First-principles data

Formula	Space group	Case	experiment	Theory	Remark	Result
half-Heusler LiGaSn	F$\bar{4}$3m, No. 216	-	-	r²SCAN	-	mean atomic volume 21.1 Å³ per atom
pyrochlore neodymium iridate	-	no spin	-	r²SCAN	-	D$_{calc}$ 9.31 g/cm3; electronic DOS g(E$_F$) 0.532 per eV per atom
InAsS	P2$_1$/m, No. 11	-	-	r²SCAN+rVV10	-	D$_{calc}$ 5.65 g/cm3; decomposition energy (negative if stable) 47 meV per atom; atomization energy per atom 3.39 eV/atom; electronic DOS g(E$_F$) 0.06 per eV per atom
Sc$_6$RuTe$_2$	P$\bar{6}$2m, No. 189	-	-	r²SCAN	-	elongation of the Wulff shape 1.64; flatness of the equilibrium crystal shape 1; Wulff area fraction of the main facet family 67 %; average surface energy of the equilibrium crystal shape 0.87 J/m2; E$_{form}$ (5 nm NP) -0.632 eV/atom; particle sphericity from the Wulff construction 0.90
CaPtSi$_2$	Cmcm, No. 63	-	-	r²SCAN	-	D$_{calc}$ 6.51 g/cm3; decomposition energy (negative if stable) 10 meV per atom; atomization energy per atom 5.13 eV/atom; electronic DOS g(E$_F$) 0.36 per eV per atom
Mg$_4$CdFe$_3$P$_{16}$O$_{48}$	P$\bar{1}$, No. 2	-	-	r²SCAN+U	-	mean atomic volume 12.2 Å³ per atom
Be$_7$Cd$_8$SnSi$_{16}$As$_{32}$	I$\bar{4}$, No. 82	-	-	HSE	-	theoretical band-gap energy 0.18 eV
GaRuO$_4$ (310)	I4$_1$md, No. 109	-	-	r²SCAN	may be polar	E$_{surf}$ 1.24 J/m2
ScCuGe	Pnma, No. 62	-	-	r²SCAN	-	mean atomic volume 16.2 Å³ per atom
Li$_2$SnSiS$_4$	I$\bar{4}$2m, No. 121	-	-	HSE	-	theoretical direct band gap 2.56 eV
Sc3Ti5N8	R-3m	-	-	r²SCAN	-	bulk modulus 264 GPa
Zr$_3$CoGa$_3$ (20$\bar{1}$)	C2/m, No. 12	-	-	r²SCAN	-	energy of fluorine adsorption with the regularized-restored SCAN (r²SCAN) functional -2.204 eV
gallium(III) arsenate (GaAsO$_4$)	Cmmm, No. 65	-	GaAsO4 (hexagonal, P3121): density 4.2 g/cm³ (calculated from X-ray cell)	r²SCAN	-	D$_{calc}$ 6.06 g/cm3; atomization energy per atom 4.46 eV/atom
cubic strontium titanium trioxide (11$\bar{2}$0)	Pm$\bar{3}$m, No. 221	-	SrTiO3 (Pm-3m): electron affinity 3.9 eV; SrTiO3 (cubic perovskite, Pm-3m): ionisation energy 7.5 eV ((001) face, photoelectron spectroscopy)	band alignment in G0W0 (on r²SCAN's bands)	about 0.3 eV more on a face of like energy	E$_{vac}$ − E$_{VBM}$ at the G0W0 level 7.28 eV; depth of the G0W0 conduction band minimum below the vacuum level at the most stable surface 3.61 eV
InMo$_3$Te$_3$ (12$\bar{3}$0)	P6$_3$/m, No. 176	-	-	r²SCAN	perhaps lowered by a distortion	E$_{surf}$ 0.13 J/m2
trigonal lithium metaniobate	-	-	-	an optimally tuned hybrid (PBE-based)	-	tuned fraction of short-range exact exchange 23.4 %; WF spread Ω for the orbital used to tune the hybrid 1.10 Å²